Computed values

At the LDA level, w-AlN (under 20 GPa) shows a shear modulus (Hill average) of 121.7 GPa, a Young's modulus (Hill average) of 319.7 GPa, an elastic constant C11 of 471.5 GPa, an elastic constant C12 of 226.8 GPa and an elastic constant C13 of 191.9 GPa. Experimentally, AlN (P63mc) at ambient pressure has a shear modulus of 127 GPa (ceramic), a Young's modulus of 350 GPa (typical value), a C11 of 410 GPa and a C13 of 100 GPa. Experimentally, AlN (wurtzite, P63mc) at ambient pressure has a C12 of 149 GPa (298 K). At the PET-MAD-S 1.6 (machine-learned potential) level, rock-salt HfC (Fm-3m) shows a shear modulus (Hill average) of 176.5 GPa, a Young's modulus (Hill average) of 417.7 GPa, an elastic constant C11 of 494.1 GPa, an elastic constant C12 of 82.85 GPa, an elastic constant C44 of 159.3 GPa and a Poisson's ratio (Hill average) of 0.183. In the lab, it shows a shear modulus of 195 GPa (room-temperature experiment of Brown et al. 1966), a Young's modulus of 410 GPa (ceramic), a C11 of 500 GPa (B1 NaCl, 298 K), a C12 of 114 GPa (B1 NaCl, 298 K), a C44 of 180 GPa and a Poisson's ratio of 0.18 (298 K). At the PBEsol level, scheelite-type PbWO4 (I41/a) shows a shear modulus (Hill average) of 25.11 GPa, a Young's modulus (Hill average) of 67.74 GPa, an elastic constant C11 of 114.8 GPa, an elastic constant C12 of 72.45 GPa and an elastic constant C13 of 52.75 GPa. According to PBEsol, LaLuV2O8 (I-4m2) has a shear modulus (Hill average) of 43.28 GPa, a Young's modulus (Hill average) of 116.7 GPa, a highest zone-centre vibration of the computed cell of 898.1 cm⁻¹, an energy of mixing from LuVO4 and LaVO4 in the I41/amd structure of 25.80 meV/atom, a Poisson's ratio (Hill average) of 0.348 and a longitudinal speed of sound in a polycrystal of 5.842 km/s.